How well do first-principles methods describe Na2H4BO4Cl (P4/nmm)?

Lattice constant c
- expt.: 4.85 Å (teepleite)
- expt.: 4.847 Å (diffraction)
- calculated, r²SCAN: 4.799 Å
- calculated, GGA-PBEsol: 4.779 Å
- calculated, HSE: 4.818 Å

Lattice constant a
- expt.: 7.26 Å (diffraction)
- calculated, GGA-PBEsol: 7.22 Å
- calculated, r²SCAN: 7.222 Å
- calculated, HSE: 7.279 Å

Volume
- expt.: 10.64 Å³/atom (diffraction)
- calculated, SevenNet-l3i5 (machine-learned potential): 10.87 Å³/atom
- calculated, MACE-MPA-0+D3(BJ) (machine-learned potential): 10.42 Å³/atom
- calculated, r2SCAN+rVV10: 10.21 Å³/atom
- calculated, GGA-PBEsol: 10.38 Å³/atom
- calculated, HSE: 10.64 Å³/atom
- calculated, mBEEF: 10.35 Å³/atom
- calculated, r²SCAN: 10.43 Å³/atom

Density
- expt.: 2.076 g/cm³ (teepleite)
- calculated, r²SCAN: 2.13 g/cm³
- calculated, r2SCAN+rVV10: 2.17 g/cm³
- calculated, GGA-PBEsol: 2.136 g/cm³
- calculated, HSE: 2.085 g/cm³